Cs4BeH6 in Cm by r2SCAN+rVV10 → mean atomic volume 24.3 Å3/atom
InAlMoO6 in P42nm by r2SCAN meta-GGA → mean atomic volume 10.8 Å3/atom
CaAgSb in P21/m by r2SCAN+rVV10 → mean atomic volume 24.4 Å3/atom [lab value: CaAgSb (Pnma): volume 24.75 Å³/atom (diffraction)]
YZn2Ga2 in I4/mmm by r2SCAN meta-GGA → mean atomic volume 17.9 Å3/atom
KLu(SO4)2 in R-3 by r2SCAN meta-GGA → mean atomic volume 14.2 Å3/atom
Cs3TaSe4 in Pnma by r2SCAN+rVV10 → mean atomic volume 38.8 Å3/atom
Ba4As2Te in I4_1/amd by r2SCAN+rVV10 → mean atomic volume 42.7 Å3/atom
TiPd5Sb in P4/mmm by r2SCAN meta-GGA → mean atomic volume 16.7 Å3/atom
Sr2SF2 in P-3m1 by r2SCAN meta-GGA → mean atomic volume 20.7 Å3/atom
Zn2PtO4 in Imma by r2SCAN meta-GGA → mean atomic volume 11.2 Å3/atom
SrCrC in P4/nmm by r2SCAN+rVV10 → mean atomic volume 19.8 Å3/atom
babingtonite (Ca2Fe2Si5O14(OH)) by r2SCAN+U → mean atomic volume 11.3 Å3/atom [lab value: volume 11.68 Å³/atom (diffraction)]
TaV2Ga2 in P4/mbm by r2SCAN meta-GGA → mean atomic volume 14.9 Å3/atom
Tl4PuS4 in C2/m by r2SCAN+rVV10 → mean atomic volume 27.6 Å3/atom
Sc6C2PSe3 in C2/m by r2SCAN meta-GGA → mean atomic volume 17.4 Å3/atom
Ca2PdP2 in C2/m by r2SCAN meta-GGA → mean atomic volume 20.4 Å3/atom